Calculated properties

Q: What does DFT-PBEsol give for rhombohedral Ca₂PdSe (space group R-3m)?
A: The lowest zone-center optical phonon frequency (negative if imaginary) is 92.11 cm-1.

Task: estimate the PBEsol+DMFT result for monoclinic NbHgI₄ (space group C2/m).
Answer: long-time d-shell moment in the paramagnet (maximum over sites) 0.569 μ_B, highest instantaneous on-site magnetic moment of the d electrons 1.844 μ_B and quasiparticle mass enhancement 1.411

Q: What does DFT-r2SCAN give for rhombohedral ordered In₀.₅Al₀.₅N (space group R3m) (+0.8% (10-10) biaxial strain)?
A: The energy difference ΔE with respect to the unstrained lattice is 1.680 meV per atom and the average in-plane normal stress (+ tensile, − compressive) is 2.623 GPa.

Task: estimate the DFT-r2SCAN result for tetragonal SrCuFeB₂ (space group I-4m2) (remark: without LO-TO splitting).
Answer: highest optical phonon frequency at Γ 620 cm-1

Q: What does DD-RSH-CAM give for LiNbTeO6 (space group R3)?
A: The calculated electronic band gap is 4.92 eV.

Task: estimate the DFT-r2SCAN result for orthorhombic W₂Ru₅Cu (space group Amm2).
Answer: average volume per atom 13.8 Å^3/atom

Q: What does DFT-PBEsol give for tetragonal SrYGa (space group P4/nmm)?
A: The c33 is 58.93 GPa, the c44 is 14.45 GPa, the ħω_p (directional average) is 1.992 eV, the free-carrier plasma energy in the ab plane is 2.158 eV, the ħω_p,c is 1.609 eV and the directionally averaged resistivity–mean free path product is 37.48 10⁻¹⁶ Ω m².

Q: What does SevenNet-0 (machine-learned potential) give for triclinic Ge₄S₅O₃ (space group P1)?
A: The S-wave velocity of the polycrystalline material is 2.166 km/s and the Debye temperature derived from elastic moduli is 256.1 K.

Q: What does mBEEF give for tetragonal TaVMoRu (space group P4mm)?
A: The mean density of states in a window of roughly ±0.2 eV centred on E_F is 0.384 states/eV per atom and the ⟨v_F⟩ is 3.938 10⁵ m/s.

Task: estimate the r²SCAN+rVV10 result for cubic TiRuNiAl (space group F-43m) (at the lattice parameters of TiFeNiAl).
Answer: mean density of states in a window of roughly ±0.2 eV centred on E_F 0.618 states/eV per atom, ⟨v_F⟩ 3.559 10⁵ m/s, spin polarization near E_F 1.64 % and maximum site-projected spin moment 0.268 μ_B

Task: estimate the DFT-PBEsol result for trigonal AuAl₃P₄ (space group P3m1).
Answer: bulk modulus K 89 GPa

Q: What does DFT-HSE06 give for orthorhombic ordered In₀.₄Ga₀.₄Al₀.₂As (space group Imm2)?
A: The average volume per atom is 25.0 Å^3/atom.

Task: estimate the HSE03 result for FePt2Ni (space group P4/mmm) (+1% biaxial strain in the (001) plane) (remark: without LO-TO splitting).
Answer: highest optical phonon frequency at Γ 229 cm-1

Q: What does DFT-PBEsol give for trigonal SrMgAu₂Ge₂ (space group P-3m1)?
A: The ρ(300 K) is 31.8 μΩ-cm.

Task: estimate the DFT-PBEsol result for Cu2Au (space group Immm) (on the lattice of Pd2Au).
Answer: mean density of states in a window of roughly ±0.2 eV centred on E_F 0.311 states/eV per atom, ⟨v_F⟩ 9.459 10⁵ m/s, ħω_p (directional average) 7.377 eV and directionally averaged resistivity–mean free path product 9.480 10⁻¹⁶ Ω m²

Q: What does GFN1-xTB (tight binding) give for tetragonal ZrS (space group I4₁md)?
A: The average volume per atom is 19.9 Å^3/atom.
In experiments on ZrS (P4/nmm), the volume is 19.88 Å³/atom (diffraction).

Q: What does PET-MAD-S 1.6+D3(BJ) (machine-learned potential) give for BiSbP2S2 (space group P1)?
A: The average volume per atom is 27.0 Å^3/atom.

Task: estimate the r²SCAN+SOC result for trigonal Pd₃AuInSn (space group P3m1) (remark: doubtful: it includes the strain energy of another functional's geometry).
Answer: formation energy from the elements -0.45 eV per atom

Q: What does DFT-r2SCAN give for cubic ScNbCo₄ (space group F-43m) ((110)-plane biaxial strain: +2%, cell clamped out of plane)?
A: The lowest zone-center optical phonon frequency (negative if imaginary) is 78.81 cm-1.

Task: estimate the optB88-vdW result for orthorhombic Cu₂Si (space group Immm).
Answer: average volume per atom 12.7 Å^3/atom

Task: estimate the DFT (LDA) result for CdTe (space group P3m1).
Answer: calculated E_g^dir 0.620 eV
In experiments on CdTe (F-43m), the band gap is 1.56 eV (bulk).

Q: What does DFT-PBEsol give for orthorhombic Ca₂C₃ (space group Pnnm)?
A: The formation energy from the elements is -0.13 eV per atom.

Task: estimate the GW (G0W0 from r²SCAN) result for orthorhombic AlBNP (space group Pmc2₁) ((100)-plane biaxial strain: +3%, cell clamped out of plane).
Answer: calculated E_g^dir 2.020 eV

Q: What does TM give for hexagonal CaZnOSe (space group P6₃mc)?
A: The directional harmonic mean hole mass ⟨1/m_h*⟩⁻¹ is 0.397 m_0.

Q: What does DFT-PBEsol give for rhombohedral Au₃Cu₂Sn (space group R32) (remark: without LO-TO splitting)?
A: The highest optical phonon frequency at Γ is 216 cm-1.

Q: What does PET-MAD-S 1.6 (machine-learned potential) give for monoclinic La₂AlGe (space group C2)?
A: The Γ-point frequency of the computational cell's topmost phonon branch is 232.8 cm-1.

Q: What does DFT-HSE06 give for LaCdZnAl2 (space group I-4m2)?
A: The calculated electronic band gap is 0.00 eV.

Task: estimate the DFT-PBEsol result for orthorhombic ordered AlAs₀.₂₅Sb₀.₇₅ (space group Pmm2).
Answer: formation energy from the elements -0.18 eV per atom

Q: What does DFT-HSE06 give for hexagonal SrCdSi (space group P6₃/mmc)?
A: The average volume per atom is 26.7 Å^3/atom.

Task: estimate the DFT-PBEsol result for monoclinic Cd₃AsBr₃ (space group Pm).
Answer: electron effective mass m* 0.14 m_0

Task: estimate the PET-OMAD-S (machine-learned potential) result for Pb3SnSe4 (space group R-3m).
Answer: lowest zone-center optical phonon frequency (negative if imaginary) 37.33 cm-1

Task: estimate the r²SCAN+D3(BJ) result for tetragonal Mg₅OTe₄ (space group I-4m2).
Answer: static dielectric constant ε_0 9.2